Simulation summary

vdW-DF2 predicts that IrNiCuAl3 [P4mm] (remark: without LO-TO splitting) has a highest-frequency Γ mode without LO–TO splitting of 352 1/cm.
HSE06 gives TiNiRu5 [P4/mmm] a bulk elastic modulus of 251 GPa.
PBEsol gives Ba4SbTe2Br [I4/mmm] a ΘD (elastic) of 172.0 K.
PBEsol predicts that Lu2S2O6ClF [Pm] (remark: doubtful) has an electron effective mass m* of 1.29 m_e.
vdW-DF2 gives beta-TaNO ((001) biaxial strain, ε = +2%) an energy relative to the unstrained structure of 12.74 meV/atom and a half-trace of the in-plane stress tensor (compression negative) of 8.697 GPa.
r2SCAN predicts that ZnIn2S2Se2 [P1] (at a pressure of 4 GPa) has a volume of 23.7 Å3/atom.
PET-MAD-S 1.6 (machine-learned potential) predicts that NbRuIr2 [P4/mmm] has a volume of 14.7 Å3/atom.
DD-r²SCANH gives Hf3N4 [C2/m] a calculated band gap Eg of 1.93 eV. In experiments on Hf3N4 (I-43d), the band gap is 1.8 eV (at an unstated temperature, by x-ray absorption and emission).
r2SCAN gives PdPt3Te4 [C2/m] a min. optical phonon freq. at Γ (imag. as negative) of 40.80 1/cm.
PET-MAD-S 1.6+D3(BJ) (machine-learned potential) predicts that Hg3ZnTe4 [Pm] (-2.4% [100] uniaxial strain) has an energy relative to the unstrained structure of 3.830 meV/atom and an axial stress under uniaxial loading (tensile positive) of -1.543 GPa.
SOGGA gives Ag2CdGeS2Te2 [C2] a volume of 25.8 Å3/atom.
HSE06 gives Cu2HgSnS4 [I-42m] a calculated minimum direct energy gap of 0.742 eV. As measured, it has a band gap of 0.83 eV (powder, UV/Vis/NIR diffuse reflectance).
WC gives LaIr2In2 [I4/mmm] a calculated band gap Eg of 0.00 eV.
HSE06 predicts that Mo2RhCo [Pmmm] has a min. optical phonon freq. at Γ (imag. as negative) of 142.0 1/cm.
MEAM (force field) gives Ti3Co [Immm] ([100], [001] shear strain component = +1.5%) (remark: doubtful: it relaxed to a cell whose proportions differ from the given one's by over 8%; without LO-TO splitting) a highest-frequency Γ mode without LO–TO splitting of 320 1/cm.
TASK gives MgLu2O4 [Fd-3m] an electron effective mass m* of 0.61 m_e.